First-principles data

compound, symmetry, system, method, result, experimental value
Ir1 Rh3, No. 221, -, OFR2, N(E) within ~0.2 eV of E_F 1.240 states/eV per atom; mean Fermi velocity ⟨v_F⟩ 5.199 10⁵ m/s, -
Ga1 In3 N1 Sb3, No. 6, -, optB88-vdW, N(E) within ~0.2 eV of E_F 0.311 states/eV per atom, -
Zr2AgIn, Pmm2, -, LDA+SOC, N(E) within ~0.2 eV of E_F 0.848 states/eV per atom; mean Fermi velocity ⟨v_F⟩ 2.714 10⁵ m/s, -
ZrNbSi2, P21/m, -, HSE06, N(E) within ~0.2 eV of E_F 0.365 states/eV per atom, -
NbZr3C4, Pmmm, on the lattice of NbTi3C4, HSE06, N(E) within ~0.2 eV of E_F 0.164 states/eV per atom, -
Cd1 Mg3, No. 221, -, optB88-vdW, N(E) within ~0.2 eV of E_F 0.418 states/eV per atom, -
ZrV2C2, R-3m, on the lattice of TaV2C2, PBEsol, N(E) within ~0.2 eV of E_F 0.452 states/eV per atom, -
Mg1 Pd1 Te1, No. 216, -, MS1, N(E) within ~0.2 eV of E_F 0.082 states/eV per atom, -
Ag1 Mo1 Pt2, No. 123, -, TPSS, N(E) within ~0.2 eV of E_F 0.555 states/eV per atom; mean Fermi velocity ⟨v_F⟩ 5.197 10⁵ m/s, -
C4 Hf1 Mo2 Si1, No. 156, -, r²SCAN, N(E) within ~0.2 eV of E_F 0.201 states/eV per atom, -
C2 Mo3 N2 Ta1, No. 156, -, rev-vdW-DF2, N(E) within ~0.2 eV of E_F 0.308 states/eV per atom, -
Ir3 Si1 V2, No. 123, -, TM, N(E) within ~0.2 eV of E_F 0.642 states/eV per atom, -
Li5 Se1, No. 189, -, MS2, N(E) within ~0.2 eV of E_F 0.354 states/eV per atom, -
bcc Li, -, -2.4% uniaxial strain along [001], PBEsol, "N(E) within ~0.2 eV of E_F 0.483 states/eV per atom; mean Fermi velocity ⟨v_F⟩ 8.341 10⁵ m/s; Drude plasma energy ħω_p averaged over directions 6.712 eV; intraband plasma energy for polarisation parallel to the basal plane 6.697 eV; intraband plasma energy for polarisation parallel to the c axis 6.743 eV; bulk resistivity × MFP, directional mean 9.416 10⁻¹⁶ Ω m²", "unstrained Li (Im-3m): plasma energy = 6.4 eV (by fitting optical data), plasma energy = 6.4 eV (Drude fit to optical data)"
C2 Hf1 Mo2 N1, No. 156, -, HSE06, N(E) within ~0.2 eV of E_F 0.225 states/eV per atom, -
Cu4 Hg1, No. 87, +2% uniaxial strain along [110], r2SCAN+SOC, N(E) within ~0.2 eV of E_F 0.275 states/eV per atom, -
C2 Nb1 Si1, No. 186, -, BEEF-vdW, N(E) within ~0.2 eV of E_F 0.465 states/eV per atom, -
Ga2 Pt1 Rh1 Ti2, No. 187, -, LDA, N(E) within ~0.2 eV of E_F 0.611 states/eV per atom, -
NbAl, Cmmm, -, HSE06, N(E) within ~0.2 eV of E_F 0.324 states/eV per atom; mean Fermi velocity ⟨v_F⟩ 6.560 10⁵ m/s, -
Ge1 Si1, No. 146, -, PBEsol, N(E) within ~0.2 eV of E_F 0.201 states/eV per atom, -
Au2 Ba1 Ga1 Ge1, No. 119, -2.25% biaxial strain in the (110) plane, PBEsol+D3(BJ), N(E) within ~0.2 eV of E_F 0.443 states/eV per atom; E(ε) − E(0) 5.546 meV per atom; average in-plane stress (σ_xx + σ_yy)/2 (tensile > 0) -1.727 GPa, -
TiAl3, P4/mmm, -, r²SCAN, "N(E) within ~0.2 eV of E_F 0.708 states/eV per atom; mean Fermi velocity ⟨v_F⟩ 4.108 10⁵ m/s; Drude plasma energy ħω_p averaged over directions 5.265 eV; intraband plasma energy for polarisation parallel to the basal plane 5.183 eV; intraband plasma energy for polarisation parallel to the c axis 5.426 eV; bulk resistivity × MFP, directional mean 9.592 10⁻¹⁶ Ω m²", -
Ir2 Ni1 W1, No. 139, -, vdW-DF2, N(E) within ~0.2 eV of E_F 1.000 states/eV per atom; mean Fermi velocity ⟨v_F⟩ 3.259 10⁵ m/s, -
C2 Si5 Sn1, No. 38, -, mBEEF, N(E) within ~0.2 eV of E_F 0.205 states/eV per atom, -
NiPtAl2, P4/mmm, -, BEEF-vdW, N(E) within ~0.2 eV of E_F 0.415 states/eV per atom; mean Fermi velocity ⟨v_F⟩ 6.728 10⁵ m/s, -
P2 Ta1, No. 191, -, rev-vdW-DF2, N(E) within ~0.2 eV of E_F 0.659 states/eV per atom; mean Fermi velocity ⟨v_F⟩ 6.357 10⁵ m/s, -
Al3 Hf2 Mo1, No. 166, -, HSE06, N(E) within ~0.2 eV of E_F 0.471 states/eV per atom, -
Ca2 O3 Sc1, No. 71, -, rSCAN, N(E) within ~0.2 eV of E_F 0.278 states/eV per atom, -
Ge4 Pb3 Si1, No. 160, -, HSE06, N(E) within ~0.2 eV of E_F 0.262 states/eV per atom, -
rutile NbO2, P42/mnm, -, HSE06, N(E) within ~0.2 eV of E_F 0.280 states/eV per atom, -
Ca1 Sr1 Zn1, No. 129, -, r²SCAN, N(E) within ~0.2 eV of E_F 1.073 states/eV per atom, -
Ga2 In2 N5 Ti1, No. 160, on the lattice of In2Ga2AlN5, rev-vdW-DF2, N(E) within ~0.2 eV of E_F 0.266 states/eV per atom; spin polarization near the Fermi level -12.61 %; max. atomic spin moment m_s 0.388 μ_B, -